Computed values

hexagonal MgS(10-10) (P6_3mc), 7.0 Å slab by HSE06@PBE => computed direct band gap 3.860 eV
CoSi2 (I4/mmm), Al substituting for Si, under -0.8% of biaxial strain in the (001) plane, 1 in 16 by DFT (PBEsol) => near-Fermi-level density of states (DOS, window half-width ≈ 0.4 eV) 0.390 states/eV per atom
orthorhombic HfSiO4 (Cmmm) by rSCAN (remark: doubtful: it includes the strain energy of another functional's geometry) => heat of formation -3.24 eV/atom; vs expt.: HfSiO4 (hafnon (zircon structure), I41/amd): formation enthalpy = -2050.6 kJ/mol, or -3.5422 eV/atom (298 K, drop solution calorimetry)
BaSr3 (Fm-3m) by DFT (PBEsol) => bulk modulus K 12 GPa
pyrite-type PdSb2(0 0 1), 6.5 Å slab by DFT (PBE) => vacuum work function 4.49 eV
orthorhombic HfGeO4(1 0 0) (Cmmm), 9.7 Å slab by DFT (PBE) (remark: doubtful: it includes the strain energy of another functional's geometry) => specific surface energy 0.95 J m-2
SnPb2SiGe4 (Amm2), neutral Pb-on-Si antisite, 32-atom cell, from the pure elements by MACE-MPA-0 (machine-learned potential) => defect formation energy 0.09 eV
trigonal MoSiC2 (P3m1), neutral interstitial C (C_{i}), supercell size: 32 atoms by DFT (PBE) => near-Fermi-level density of states (DOS, window half-width ≈ 0.4 eV) 0.353 states/eV per atom
zinc-blende CdS (F-43m), (110) surface, 8.3 Å film by HSE06 hybrid DFT => computed electronic band gap 2.74 eV; vs expt.: bulk CdS (sphalerite, F-43m): band gap = 2.42 eV (298 K)
trigonal MgGeN2(11-20) (P3m1), 12.8 Å slab by vdW-DF-C09 (remark: doubtful: it includes the strain energy of another functional's geometry) => specific surface energy 1.38 J m-2
tetragonal Bi2OS2 (P4/nmm), 2D sheet, 1L by PBE+D3(BJ) => computed direct band gap 0.955 eV; vs expt.: Bi2OS2 (P4/nmm): optical gap = 0.99 eV (from a Tauc plot that assumes a direct transition, at an unstated temperature, by diffuse reflectance, on a powder)
orthorhombic Ba2Ge(0 1 0) (Pnma), 5.5 Å slab by DFT (PBE) => vacuum work function 2.04 eV
PtPd2Hg (C2/m), (010) surface, 5.8 Å film by DFT (PBE) => specific surface energy 1.26 J m-2
monoclinic Sn2Ge2S3Te (Pm) by rev-vdW-DF2 => volume per atom 24.9 A^3/atom
orthorhombic ZrTiSi4(0 1 0) (Amm2), 5.4 Å slab by SevenNet-l3i5 (machine-learned potential) => specific surface energy 1.98 J m-2
monoclinic In4AlGaP4As2 (P2), substitutional Sn on the As site (Sn_{As}), sublattice concentration 1/4 by RPBE => computed energy gap between occupied and unoccupied states 0.000 eV
rhombohedral HfSiC2(11-20) (R3m), 8.2 Å slab by DFT (PBEsol) => ionization potential 3.84 eV
Si5C (I-4m2), (100) surface, 5.3 Å film, hydrogen-capped by DFT (PBEsol) => ionization potential 4.10 eV
M'-LuTaO4 by DFT (PBEsol) => computed electronic band gap 3.99 eV
trigonal In2AlN3 (P3m1), neutral In vacancy (V_{In}) (site 3 of 4), supercell size: 36 atoms by PBEsol+D3 (remark: doubtful: the moment doesn't fit the electron count, so bands are partly filled on this k-mesh) => cell spin magnetic moment 2.797 Bohr magnetons, highest spin moment of any atom 0.744 Bohr magnetons
rock-salt LuS (Fm-3m), Y substituting for Lu, 1 in 16 by DFT (PBEsol) => lattice parameter a 5.318 Å, mean dopant–neighbour distance over the 6 closest atoms 2.694 Å, ΔV/V (per-atom volumes) 0.598 %
Ta2O5 (Cmmm), Ti substituting for Ta, under +0.8% of biaxial strain in the (001) plane, 1 in 12 by r2SCAN meta-GGA => computed widest band gap in the vicinity of the Fermi level 2.622 eV, computed energy gap between occupied and unoccupied states 0.000 eV; vs expt.: Ta2O5 (phase not stated): band gap = 4.0 eV (n-type)
orthorhombic In5P4As(1 0 0) (Imm2), 4.2 Å slab by DFT (PBE) => computed electronic band gap 1.77 eV
hexagonal MoC(10-10) (P6_3/mmc), 10.0 Å slab by DFT (PBE) => computed electronic band gap 0.00 eV; vs expt.: bulk MoC (NaCl type, Fm-3m): band gap = 0 eV (a metal, no gap)
monoclinic Bi8TeSe5 (P2/m) by PBE+D3 (remark: doubtful: it includes the strain energy of another functional's geometry) => excess enthalpy over a mechanical mixture of R-3m Bi4Te3 and R-3m Bi4Se3 12.40 meV/atom
monoclinic ZrSnS2Se2 (P2/m) by PBE+D3(BJ) => mean interlayer distance 5.857 Å
monoclinic Bi2Sb2S3Se3 (Pm) by PET-MAD-S 1.6+D3(BJ) (machine-learned potential) => bulk modulus K 26 GPa
trigonal InGaSSe (P3m1), neutral antisite Se on the S sublattice (Se_{S}) (site 4 of 4), 48-atom cell, μi = μi(pure element) by PBE+D3(BJ) => defect formation energy 0.19 eV
Ge3Si2C (P3m1), Al substituting for Ge (site 2 of 3), 8.33% Al by DFT-LDA => near-Fermi-level density of states (DOS, window half-width ≈ 0.4 eV) 0.142 states/eV per atom
pyrite-type ZnSe2 (Pa-3) by DFT (PBEsol) => computed electronic band gap 0.68 eV
tetragonal LaNiSi (I4_1md) by r2SCAN meta-GGA => near-Fermi-level density of states (DOS, window half-width ≈ 0.2 eV) 0.743 states/eV per atom
trigonal B2AsSb(11-20) (P3m1), 3.6 Å slab by HSEsol => computed electronic band gap 1.66 eV